GGA-PBEsol predicts that CN₃Zr₄ (Pm3̄m) has a volume per atom of 12.0 Å3/atom.
In experiments on CaTiO3 (Pnma), the volume is 11.17 Å³/atom (diffraction). r²SCAN gives cubic CaTiO3 (Pm-3m) a volume per atom of 11.5 Å3/atom.
r²SCAN gives Au₂CuSn₃ (R3̄c) a volume per atom of 21.6 Å3/atom.
PET-OMAD-S+D3(BJ) (machine-learned potential) gives MgO₄Zn₃ (P3m1) a volume per atom of 11.6 Å3/atom.
MACE-MPA-0+D3(BJ) (machine-learned potential) gives Ga₂SSe (P6̄m2) a volume per atom of 23.5 Å3/atom.
PBE+U predicts that O₄TlV₂ (Pnma) has a volume per atom of 14.2 Å3/atom.
GGA-PBEsol predicts that Al₂O₆SrTi (R32) (at p = 3 GPa) has a volume per atom of 9.9 Å3/atom.
GGA-PBEsol gives HfSi5N8 (I-4) a volume per atom of 10.5 Å3/atom.
revTPSS gives AlInSb₂ (P4̄m2) (+2% isotropic strain within the (110) plane) a volume per atom of 32.7 Å3/atom.
Measurements on CaWO4 (I41/a) find a volume of 13.03 Å³/atom (diffraction). GGA-PBE gives scheelite calcium wolframate a volume per atom of 13.6 Å3/atom.
PET-OMat-S (machine-learned potential) predicts that CGeSiSn (Pm) (-0.5% isotropic strain within the (010) plane) has a volume per atom of 18.8 Å3/atom.
GGA-PBE predicts that PbS₂Sn (R3̄m) has a volume per atom of 25.9 Å3/atom.
PET-OMAD-S (machine-learned potential) gives Li4NbO4 (I4/m) (at 8 GPa) a volume per atom of 9.7 Å3/atom.
r²SCAN predicts that InN₆Sc₄Y (Cm) (-4.5% strain applied along the [010] axis) has a volume per atom of 12.0 Å3/atom.
GGA-PBEsol predicts that WGe2SiO8 (P3m1) has a volume per atom of 22.0 Å3/atom.
PET-OMat-S (machine-learned potential) gives Cd₄SSe₃ (R3m) a volume per atom of 28.9 Å3/atom.